Compound & Space group & experiment & Theory & Remark & Result \\
\hline
Fe5Zn3 & Cmmm, No. 65 & - & DFT (r2SCAN) & - & site magnetic moment (max.) 2.85 μB; magnetic polarization J 1.56 T; absolute spin polarisation at the Fermi level 36 %; min(E_non-FM) − EFM 5 meV per magnetic atom \\
Sr2InRuO6 & P21/c & - & DFT (r2SCAN) & - & site magnetic moment (max.) 1.59 μB; magnetic polarization J 0.00 T; min(E_non-FM) − EFM -15 meV per magnetic atom \\
Y3MnNi8 & R3m & - & DFT (r2SCAN) & - & site magnetic moment (max.) 4.11 μB; magnetic polarization J 0.37 T; absolute spin polarisation at the Fermi level 47 %; min(E_non-FM) − EFM 19 meV per magnetic atom \\
Sr7Pa4ZrF44 & P1, No. 1 & - & DFT (r2SCAN) & the magnetic order is undecided & site magnetic moment (max.) 0.61 μB; magnetic polarization J 0.03 T; min(E_non-FM) − EFM 0.0 meV per magnetic atom \\
Ga11WSe30 & P1, No. 1 & - & r²SCAN+rVV10 & the magnetic order is undecided & site magnetic moment (max.) 0.49 μB; magnetic polarization J 0.01 T; min(E_non-FM) − EFM 0.0 meV per magnetic atom \\
Ba6Mg23 & Fm-3m, No. 225 & - & DFT (r2SCAN) & the magnetic order is undecided & site magnetic moment (max.) 0.03 μB; magnetic polarization J 0.01 T; absolute spin polarisation at the Fermi level 1 % \\
CaNi4Zn & P-6m2, No. 187 & - & r²SCAN+rVV10 & - & site magnetic moment (max.) 0.42 μB; magnetic polarization J 0.16 T; absolute spin polarisation at the Fermi level 62 %; min(E_non-FM) − EFM 8 meV per magnetic atom \\
LaMn3V4O12 & Im-3, No. 204 & - & r²SCAN+U & - & site magnetic moment (max.) 3.67 μB; magnetic polarization J 1.11 T; min(E_non-FM) − EFM 21.4 meV per magnetic atom \\
ZnMn2WO6 & R3, No. 146 & - & DFT (r2SCAN) & - & site magnetic moment (max.) 4.07 μB; magnetic polarization J 0.00 T; min(E_non-FM) − EFM -42 meV per magnetic atom \\
FeAl7W8O32 & Cm, No. 8 & - & r²SCAN+U & the magnetic order is undecided & site magnetic moment (max.) 3.96 μB; magnetic polarization J 0.12 T; min(E_non-FM) − EFM 0.0 meV per magnetic atom \\
barium cobaltate & C2/m, No. 12 & BaCoO3 (hexagonal, chains of face-sharing CoO6 octahedra, P63/mmc): ordered moment = 0.53 μB (for Co, neutron powder diffraction) & DFT (r2SCAN) & - & site magnetic moment (max.) 0.80 μB; magnetic polarization J 0.18 T; min(E_non-FM) − EFM 4 meV per magnetic atom \\
MAB phase manganese aluminium boride & - & ordered moment = 0.71 μB (for Mn, 1.6 K, neutron powder diffraction) & DFT (r2SCAN) & - & site magnetic moment (max.) 2.39 μB; magnetic polarization J 0.00 T; absolute spin polarisation at the Fermi level 0.00 %; min(E_non-FM) − EFM -126 meV per magnetic atom \\